First-principles data

* half-Heusler NiSiTi, lattice fixed to that of VNiSi: rev-vdW-DF2 calculated smallest valence-to-conduction band gap at the same k-point 1.237 eV
* AsGa2Mn2Rh3 (Pbam): DFT-PBE ΔH_f -0.4 eV per atom
* Ge6Ta3V7 (P-62m), ε_biax = +1.5% in the (10-10) plane: DFT-PBEsol cell parameter along the c axis 5.001 Å, D_calc 9.443 g/cm^3, ⟨d_NN⟩ 2.514 Å, shortest Ta–X distance (X in the first shell) 2.585 Å, maximum first-shell bond length around tantalum 3.258 Å, strain perpendicular to the (10-10) plane -0.934 %
* BaZrO3 (barium zirconate) (P4mm), P = 8 GPa: rSCAN calculated smallest valence-to-conduction band gap at the same k-point 3.999 eV [observed: BaZrO3 (cubic perovskite, Pm-3m) at ambient pressure: smallest direct gap 4.86 eV (UV-visible transmittance)]
* MoS3SeTi (P3m1): DFT (LDA) mean atomic volume 18 Å³ per atom
* AlInO3 (R3c), ε_biax = +1.5% in the (11-20) plane: PET-MAD-S 1.6+D3(BJ) (machine-learned potential) mean atomic volume 10 Å³ per atom
* CuW (P4/nmm): WC density of states N(E) averaged over approximately E_F ± 0.2 eV 0.520 states/eV per atom, mean carrier speed at the Fermi energy 4.050 10⁵ m/s
* NbO6Sr2Zr (P4/mmm), P = 5 GPa: AM05 mean atomic volume 13 Å³ per atom
* AuCu3-type In3Sc: DFT-PBEsol length of lattice vector a 4.455 Å, D_calc 7.312 g/cm^3, ⟨d_NN⟩ 3.150 Å, shortest In–X distance (X in the first shell) 3.150 Å, maximum first-shell bond length around indium 3.150 Å [observed: a = 4.477 Å (Cu3Au type)]
* C4MoSi2W (P3m1), ordered, space group P3m1, 10% unlike pairs: SevenNet-l3i5 (machine-learned potential) ΔH_f 0.2 eV per atom
* Al3As2Sb (P3m1), lattice fixed to that of Al3P2Sb: DFT-PBEsol calculated smallest valence-to-conduction band gap at the same k-point 0.959 eV
* AsGa4P3 (Amm2): GFN1-xTB (tight binding) minimum optical phonon frequency ω_min at the Γ point (imaginary modes negative) 61.03 cm-1
* Ti2VCN2 (P-3m1): DFT-PBE (remark: doubtful) length of lattice vector a 2.994 Å, cell parameter along the c axis 7.324 Å, D_calc 5.453 g/cm^3, ⟨d_NN⟩ 2.109 Å, shortest Ti–X distance (X in the first shell) 2.131 Å, maximum first-shell bond length around titanium 2.132 Å
* franklinite (zinc ferrite), moments aligned ferromagnetically: WC (remark: doubtful) magnetization M 1.1 μB/atom
* N5Ti4Zr (I4/m), ε_biax = -1% in the (001) plane: DFT-r2SCAN density of states N(E) averaged over approximately E_F ± 0.2 eV 0.402 states/eV per atom, strain energy 4.474 meV atom⁻¹, direction-averaged in-plane stress σ_ip (positive for tension) -7.053 GPa
* Mo5W2 (C2/m), -0.5% axial strain in the [001] direction: SevenNet-l3i5 (machine-learned potential) strain energy 0.193 meV atom⁻¹, uniaxial stress σ (positive in tension) -0.773 GPa
* Al11Ti3W2 (P4mm), -2.4% axial strain in the [110] direction: DFT-PBEsol mean atomic volume 15 Å³ per atom
* Tm (thulium) (P63/mmc): DFT-PBE magnetization M 1.0 μB/atom [observed: saturation moment per atom 7.14 μB]
* CSi7 (Pmm2), P = 2 GPa: DFT-r2SCAN mean atomic volume 17 Å³ per atom
* C2HfSi (P3m1): DFT-PBE CBM effective mass 0.78 m0
* Si7Sn9 (Cm): DFT-r2SCAN mean atomic volume 28 Å³ per atom
* Ge6Si5Ta (C2): DFT-r2SCAN mean atomic volume 22 Å³ per atom
* NbOSe, sheet: DFT-PBEsol length of lattice vector a 3.182 Å, ⟨d_NN⟩ 2.250 Å, vertical distance between the top and bottom atoms 2.799 Å
* Mo2NbSi8Ti (Pm): DFT-r2SCAN ΔH_f -0.3 eV per atom